Al5N3PAs (Imm2), -1% biaxial strain in the (010) plane | PET-OMat-S (machine-learned potential) | V/N 14.2 Å³ per atom
Hg3 S1 Te3 Zn1 (R3m, rhombohedral) | HSE06 hybrid DFT | V/N 31.2 Å³ per atom
Nb2TiWC4 (P3m1) | DFT-LDA | V/N 12.1 Å³ per atom
Au4AgSn (Cmmm) | r2SCAN meta-GGA | V/N 18.6 Å³ per atom
As1 Cd6 Cs3 P5 Rb3 (P31m, trigonal) | PET-OMAD-S (machine-learned potential) | V/N 31.0 Å³ per atom
As2 Si2 Ta1 V1 (P4mm, tetragonal), biaxial ε_∥ = +2.4%, (110) plane | DFT (PBEsol) | V/N 15.5 Å³ per atom
Ga1 In2 Sb3 (C2/c, monoclinic) | r2SCAN meta-GGA | V/N 26.7 Å³ per atom
Cu3 In2 (R3̄m, rhombohedral) | PET-OMat-S (machine-learned potential) | V/N 17.3 Å³ per atom
Ag5 Mg1 Sr1 (I4̄m2, tetragonal), biaxial ε_∥ = -0.5%, (001) plane | HSE06 hybrid DFT | V/N 21.2 Å³ per atom
Cl6 Cr2 Mg1 (C2/m, monoclinic) | r2SCAN+rVV10 | V/N 22.1 Å³ per atom
Cu1 Ni3 Pt4 (P4/mmm, tetragonal) | r2SCAN+rVV10 | V/N 13.1 Å³ per atom
D03 Fe₃Ge, ISPIN = 1 | DFT (PBEsol) | V/N 10.9 Å³ per atom [experimental value: Fe3Ge (P63/mmc): volume = 12.21 Å³/atom (diffraction)]